Simulation summary

In2AlGa3N6 (P1, #1) / DFT (PBEsol) (remark: without LO-TO splitting) / highest-frequency Γ mode without LO–TO splitting: 685 cm-1
Al4NP2As (Cm, #8), using the Ga4NP2As cell parameters / MACE-MPA-0 (machine-learned potential) (remark: without LO-TO splitting) / highest-frequency Γ mode without LO–TO splitting: 571 cm-1
SnSi4O9 (C2, #5), using the SnGe4O9 cell parameters / AK13 / theoretical band gap: 4.9 eV
Pb2Fe2OS2F2 (I4/mmm, #139) / PET-OMat-S (machine-learned potential) / C44: 21.05 GPa / Poisson's ratio (Hill): 0.318 / aggregate compressional wave velocity VP: 4.031 km/s / polycrystalline transverse sound velocity: 2.081 km/s / Debye characteristic temperature from elastic data: 268.3 K
LiMgCuSn (F-43m, #216) / HISS / theoretical band gap: 0.0 eV
SnNI (P4/nmm) / HSE06+D3(BJ) / density of electronic states g(E) within roughly 0.2 eV on either side of the Fermi level: 0.397 states/eV per atom
LaAlTa2O8 (Cmmm, #65) / evGW@r2SCAN / theoretical band gap: 5.1 eV
Hf4Nb4MgIn (Cmmm) / PET-OMat-S (machine-learned potential) / shear modulus (VRH average): 42.21 GPa / VRH-averaged elastic modulus E: 111.4 GPa / Poisson's ratio (Hill): 0.319 / aggregate compressional wave velocity VP: 4.001 km/s / polycrystalline transverse sound velocity: 2.061 km/s / Debye characteristic temperature from elastic data: 251.2 K
Zr4GaSiC2 (P-6m2, #187) / DFT (PBEsol) / C33: 256.7 GPa / C44: 105.8 GPa / Poisson's ratio (Hill): 0.229 / aggregate compressional wave velocity VP: 6.691 km/s / polycrystalline transverse sound velocity: 3.969 km/s / Debye characteristic temperature from elastic data: 517.2 K
CsRb2TcO4 (I-4, #82) / DFT (PBEsol) / theoretical Eg (direct): 1.268 eV
TiIrRhPt (Pmmm, #47), uniaxial strain ∥ [100]: +3%, transverse dimensions constant / hybrid DFT (HSE06) / min. optical phonon freq. at Γ (imag. as negative): 118.7 cm-1
LaIrSiC (P4/nmm, #129) / hybrid DFT (HSE06) / theoretical band gap: 0.0 eV
ordered Sn0.5Ge0.5As (I-42d, #122) / PET-OMAD-S (machine-learned potential) (remark: doubtful: it relaxed to a cell whose proportions differ from the given one's by over 8%) / C11: 95.89 GPa / C12: 64.07 GPa / C13: 19.81 GPa / C33: 36.79 GPa / C44: 6.02 GPa
MgBiO3 (R-3, #148) / HISS / Debye characteristic temperature from elastic data: 468.2 K
InSn2Te3 (P-3m1, #164) / DFT (r2SCAN) / formation energy from the elements: -0.3 eV per atom
Co2N (Pnnm, #58), biaxially strained by +2.4% in the (001) plane / DFT (r2SCAN) / length of lattice vector a: 4.303 Å / cell parameter along the b axis: 4.663 Å / cell length c: 2.725 Å / theoretical density: 8.010 g cm⁻³ / mean nearest-neighbour distance: 1.882 Å / shortest Co–X distance (X in the first shell): 1.882 Å; vs observed: Co2N (Pnnm): a = 4.344, b = 4.606, c = 2.853 Å (diffraction, on the paper's own axes); unstrained Co2N (Pnnm): density = 7.66 g/cm³ (X-ray density)
Ga5B3P8 (R3m, #160) / DFT (PBEsol) / min. optical phonon freq. at Γ (imag. as negative): 48.16 cm-1 / Tr(κL)/3 at 300 K: 27.97 W m-1 K-1 / lattice thermal conductivity perpendicular to the c axis at 300 K: 29.95 W m-1 K-1 / lattice thermal conductivity κL along c at 300 K: 24.02 W m-1 K-1 / κl,avg (300 K, no isotope scattering): 29.36 W m-1 K-1
Ga2Al4P3As3 (P3m1) / DFT (r2SCAN) / theoretical band gap: 1.5 eV
SnPb3O8 (Pm, #6) / DFT (PBEsol) / density of electronic states g(E) within roughly 0.4 eV on either side of the Fermi level: 0.492 states/eV per atom / shear modulus (VRH average): 44.28 GPa / VRH-averaged elastic modulus E: 116.9 GPa / ω_max(Γ) of the simulation cell: 571.8 cm-1 / energy relative to the composition-weighted average of PbO2 and SnO2 in their Pnma forms: 9.388 meV per atom / Poisson's ratio (Hill): 0.320
Ta2Zr3 (Fmmm) / DFT (PBEsol) / Debye characteristic temperature from elastic data: 176.2 K
Sc2CS (I-42d, #122) / RPA@r2SCAN / formation energy from the elements: -1.2 eV per atom
Al2BAs3 (P3m1), -1% uniaxial strain along [0001] / DFT (r2SCAN) / min. optical phonon freq. at Γ (imag. as negative): 69.02 cm-1 / Tr(κL)/3 at 300 K: 33.27 W m-1 K-1 / lattice thermal conductivity perpendicular to the c axis at 300 K: 35.04 W m-1 K-1 / lattice thermal conductivity κL along c at 300 K: 29.71 W m-1 K-1 / κl,avg (300 K, no isotope scattering): 33.44 W m-1 K-1
TiAgCu (I4mm, #107), using the ZrAgCu cell parameters / DFT (PBEsol) / min. optical phonon freq. at Γ (imag. as negative): 129.7 cm-1
TaPtAl (F-43m, #216), uniaxial strain ∥ [110]: -3.6%, transverse dimensions constant / EAM (force field) / strain energy: 1.350 meV per atom / stress along the uniaxial loading direction (positive for tension): -0.639 GPa